PET-OMAD-S (machine-learned potential) predicts that InCo$_{2}$Sb (C2/m) has an average volume per atom of 16.0 Å3/atom.
LDA gives BAlNSb (Pmm2) a N(E) within ~0.2 eV of E$_{F}$ of 0.246 states/eV per atom and an average v$_{F}$ of 7.173 10⁵ m/s.
GGA-PBEsol gives GeSc$_{2}$Se$_{2}$Te$_{2}$ (I-4m2) ((001) biaxial strain, ε = -0.75%) an a of 5.556 angstrom, a lattice constant c of 11.45 angstrom, a volumetric mass density of 5.410 g/cm3, an average nearest-neighbour interatomic distance of 2.762 angstrom, a smallest first-neighbour distance of scandium of 2.738 angstrom and a longest center-to-vertex distance in the Sc coordination polyhedron of 2.825 angstrom.
WC gives a sheet of WSSe (remark: doubtful) a vacuum work function of 4.82 eV.
r²SCAN predicts that Co3Au3Sn2 (R-3m) has an average volume per atom of 16.9 Å3/atom.
When unstrained SrRuO3 (Pnma) is measured, the volume is 12.08 Å³/atom (diffraction). GGA-PBE predicts that SRO (SrRuO$_{3}$) (I4/mcm) ((001) biaxial strain, ε = -2.4%) has an average volume per atom of 12.1 Å3/atom.
GGA-PBEsol predicts that silicon-II (+2% biaxial strain in (001), no Poisson relaxation) has an average nearest-neighbour interatomic distance of 2.520 angstrom, a smallest first-neighbour distance of silicon of 2.520 angstrom and a longest center-to-vertex distance in the Si coordination polyhedron of 2.643 angstrom.
PET-OMAD-S (machine-learned potential) predicts that Al2PAs (P-4m2) has a lowest optical-branch frequency at the BZ center (negative for an imaginary mode) of 108.7 1/cm.
MACE-MPA-0 (machine-learned potential) predicts that ordered Ge$_{0.25}$Si$_{0.75}$O$_{2}$ (P312) has an average volume per atom of 16.8 Å3/atom.
PET-OMAD-S (machine-learned potential) predicts that AlCu$_{2}$Ag (F-43m) (at p = 3 GPa) has an average volume per atom of 13.2 Å3/atom.
r2SCAN+D3(BJ) predicts that ordered In$_{0.5}$Ga$_{0.5}$S (P6$_{3}$mc) ((0001) biaxial strain, ε = +3%) has a directional harmonic mean hole mass ⟨1/m$_{h}$*⟩⁻¹ of 0.343 m_0, an energy relative to the unstrained structure of 14.49 meV/atom and a half-trace of the in-plane stress tensor (compression negative) of 3.187 GPa.
When unstrained Lu2O3 (Ia-3) is measured, the band gap is 5.5 eV. GGA-PBEsol predicts that A-type Lu2O3 (P-3m1) (+0.75% biaxial strain in the (0001) plane) has a computed smallest valence-to-conduction band gap at the same k-point of 3.746 eV.
WC gives Zn$_{3}$S$_{2}$Te (I-4m2) (remark: without LO-TO splitting) a highest optical phonon frequency at Γ of 313 1/cm.
PET-OMat-S (machine-learned potential) predicts that Cu$_{3}$Ba$_{2}$As$_{2}$O$_{2}$ (I4/mmm) has a bulk elastic modulus of 64 GPa.
SevenNet-0+D3(BJ) (machine-learned potential) predicts that titanium orthosilicate (TiSiO$_{4}$) (F-43m) ((001) biaxial strain, ε = +1.5%) has an average volume per atom of 20.9 Å3/atom.
GGA-PBEsol predicts that ordered Ba$_{0.5}$Sr$_{0.5}$HfO$_{3}$ (Cmmm) (uniaxial strain ε = -1.5% along [100]) has an a of 8.086 angstrom, a unit-cell parameter b of 8.266 angstrom, a lattice constant c of 4.166 angstrom, a volumetric mass density of 8.087 g/cm3, an average nearest-neighbour interatomic distance of 2.195 angstrom and a smallest first-neighbour distance of barium of 2.744 angstrom.